First-principles data

## cubic scandium fluoride (space group #221)
AM05 results
atomic volume: 16.4 Å³ per atom
experimental value: volume = 16.15 Å³/atom (300 K, diffraction)